First-principles data

formula; space group; system; theory; remark; volume [Å³/atom]; observed
rock-salt SnTe; -; -; PBEsol; -; 31.1; volume = 31.55 Å³/atom (diffraction)
Na2Mn2Si2O7; Ama2; -; PBE+U; -; 13.6; Na2Mn2Si2O7 (P21/c): volume = 12.86 Å³/atom (diffraction)
cubic ordered Al0.75In0.25; Pm-3m; +1.5% (111) biaxial strain; PBE; -; 19.4; -
hexagonal BN2Sc; P-6m2; -; rVV10; -; 11.4; -
hexagonal HgMnO2; P63/mmc; -; PBE+U; -; 14.5; -
orthorhombic Pd3Rb2S4; Fddd; -; MACE-MPA-0 (machine-learned potential); -; 26.2; -
orthorhombic PtRu11; Pmm2; uniaxially strained by +1.5% along [100]; PBE; -; 14.0; -
Hg2SSe; P3m1; -; PET-OMat-S (machine-learned potential); -; 28.9; -
trigonal ordered In0.5Sc0.5N; P3m1; -; PBEsol; -; 14.8; -
orthorhombic BaF4Mn; Cmc21; FM ordering; r2SCAN; -; 15.8; BaF4Mn (Cmc21): volume = 15.93 Å³/atom (255 K, diffraction)
Gd2Pd6Ga3Al15; R32; -; PBE+U; -; 18.0; -
orthorhombic Be3HgS2Se2; Pmm2; -1% (010) biaxial strain; PET-OMAD-S (machine-learned potential); -; 17.7; -
monoclinic ordered TaW0.25Mo0.75N2; C2/m; +2.25% (010) biaxial strain; r2SCAN; -; 10.7; -
trigonal O3Sc2; P-3m1; uniaxially strained by +3.6% along [11-20]; PBEsol; -; 10.9; unstrained O3Sc2 (Ia-3): volume = 11.89 Å³/atom (296 K, diffraction)
cubic AlSb; F-43m; -; PBEsol; -; 29.2; volume = 28.86 Å³/atom (diffraction)
orthorhombic Ti3Zn; Pmm2; +1.5% (001) biaxial strain; WC; -; 16.2; -
orthorhombic LaN2OTa; Fmmm; -; PBE; -; 13.3; -
tetragonal BClCu4N2; P4/mmm; -; PET-OMAD-S (machine-learned potential); -; 11.7; -
monoclinic CdMg3O6Zn2; Cm; uniaxially strained by +1.5% along [010]; PBEsol; -; 12.6; -
rhombohedral Ga2InP3; R3; 1.5 GPa; GFN1-xTB (tight binding); -; 23.0; -
klockmannite CuSe; P63/mmc; -1.5% (0001) biaxial strain; PBE; -; 20.1; unstrained CuSe (P63/mmc): volume = 19.31 Å³/atom (diffraction)
trigonal O2Ti; P3221; +1.6% (0001) biaxial strain; GFN1-xTB (tight binding); -; 17.2; unstrained O2Ti (P42/mnm): volume = 10.41 Å³/atom (diffraction)
monoclinic S5SbTa; Pm; -; PBE; -; 36.4; -
tetragonal FLi; I4/mmm; -; rev-vdW-DF2; doubtful; 10.7; FLi (Fm-3m): volume = 8.17 Å³/atom (diffraction)